Ho2Ti3Si4 (P41212): theory against experiment

Volume: expt.: 17.26 Å³/atom (diffraction) | calculated: r2SCAN 17.68 Å³/atom